{"compound": "Li2Pb3Cl8", "space_group": "C2/m", "method": "HSEsol", "mean atomic volume [Å^3/atom]": 28.0}
{"compound": "In₂CaS₄", "space_group": "Pnma", "method": "r2SCAN+rVV10", "mean atomic volume [Å^3/atom]": 24.6, "measured": "In2CaS4 (Fd-3m): volume 22.33 Å³/atom (diffraction)"}
{"compound": "Zr₄GeN₂", "space_group": "Cmcm", "method": "r2SCAN", "mean atomic volume [Å^3/atom]": 15.6}
{"compound": "KBa3Cu8S8", "space_group": "Pm", "method": "r2SCAN", "mean atomic volume [Å^3/atom]": 19.0}
{"compound": "SnHf₃Cd₃Mg₅O₁₆", "space_group": "P1", "method": "r2SCAN+rVV10", "mean atomic volume [Å^3/atom]": 12.4}
{"compound": "Nb₃BaTe₃", "space_group": "P6₃/m", "method": "r2SCAN+rVV10", "mean atomic volume [Å^3/atom]": 27.6}
{"compound": "RuNaO₃", "space_group": "Pnma", "method": "r2SCAN", "mean atomic volume [Å^3/atom]": 10.6}
{"compound": "BaCuInS3", "space_group": "Pmn21", "method": "r2SCAN+rVV10", "mean atomic volume [Å^3/atom]": 24.3}
{"compound": "Al₂MgAs₂Te", "space_group": "Cmc2₁", "method": "r2SCAN", "mean atomic volume [Å^3/atom]": 26.1}
{"compound": "In₂Na₂K₈OS₇", "space_group": "P1", "method": "r2SCAN+rVV10", "mean atomic volume [Å^3/atom]": 27.3}
{"compound": "Nb₂MgO₆", "space_group": "C2", "method": "PBEsol", "mean atomic volume [Å^3/atom]": 12.4, "measured": "Nb2MgO6 (Pbcn): volume 11.31 Å³/atom (diffraction)"}
{"compound": "La3Y5O12", "space_group": "Pm", "method": "HSE06", "mean atomic volume [Å^3/atom]": 14.9}
{"compound": "Al₃Rh₂Ru₂Ti₂", "space_group": "I4/mmm", "method": "r2SCAN", "mean atomic volume [Å^3/atom]": 14.1}
{"compound": "Sc₆GeTe₅", "space_group": "C2/m", "method": "r2SCAN", "mean atomic volume [Å^3/atom]": 24.9}
{"compound": "Na₃ON₃", "space_group": "P4/mbm", "method": "r2SCAN+rVV10", "mean atomic volume [Å^3/atom]": 13.9}
{"compound": "SrCN₂", "space_group": "I4/mcm", "method": "HSEsol", "mean atomic volume [Å^3/atom]": 13.5, "measured": "SrCN2 (R-3m): volume 17.12 Å³/atom (293 K, diffraction)"}
{"compound": "PtTi2O6", "space_group": "P42/mnm", "method": "r2SCAN+U", "mean atomic volume [Å^3/atom]": 10.6}
{"compound": "Os₄Ta₃Li", "space_group": "P4/mmm", "method": "r2SCAN", "mean atomic volume [Å^3/atom]": 15.2}
{"compound": "Sn₃SrNaGeAs₄", "space_group": "R3m", "method": "r2SCAN+rVV10", "mean atomic volume [Å^3/atom]": 25.5}
{"compound": "TaN", "space_group": "Pm3̄m", "method": "r2SCAN", "mean atomic volume [Å^3/atom]": 12.6, "measured": "TaN (P6/mmm): volume 11.28 Å³/atom (diffraction)"}
{"compound": "Ga₂HgPt₆Mg₃", "space_group": "P3", "method": "r2SCAN", "mean atomic volume [Å^3/atom]": 16.2}
{"compound": "Ag₅CsSe₃", "space_group": "P4₂/mnm", "method": "HSE06", "mean atomic volume [Å^3/atom]": 25.4, "measured": "volume 24.30 Å³/atom (diffraction)"}
{"compound": "CsSi27Sb3", "space_group": "Cmmm", "method": "r2SCAN", "mean atomic volume [Å^3/atom]": 23.0}
{"compound": "InZn₂LiTe₄", "space_group": "P222₁", "method": "r2SCAN+rVV10", "mean atomic volume [Å^3/atom]": 30.1}
{"compound": "Lu3Ru4Ge13", "space_group": "Pm-3n", "method": "r2SCAN", "mean atomic volume [Å^3/atom]": 17.8}
{"compound": "NiGeO₆H₆", "space_group": "R3̄", "method": "r2SCAN+U", "mean atomic volume [Å^3/atom]": 7.4}
{"compound": "Nb7ReB8O32", "space_group": "I-42m", "method": "r2SCANh", "mean atomic volume [Å^3/atom]": 8.8}
{"compound": "Pr2PdO4", "space_group": "I4/mmm", "method": "r2SCAN", "mean atomic volume [Å^3/atom]": 14.5}
{"compound": "Rh2As", "space_group": "Fm-3m", "method": "r2SCAN", "mean atomic volume [Å^3/atom]": 15.4}
{"compound": "AlMn₄B₅", "space_group": "Cmcm", "method": "r2SCAN", "mean atomic volume [Å^3/atom]": 8.9}
{"compound": "Mo₁₂Mg₇Rb₂O₃₂", "space_group": "P3̄m1", "method": "r2SCAN", "mean atomic volume [Å^3/atom]": 12.1}
{"compound": "Sn₃Y₅", "space_group": "P6₃/mcm", "method": "r2SCAN", "mean atomic volume [Å^3/atom]": 28.6, "measured": "volume 28.03 Å³/atom (diffraction)"}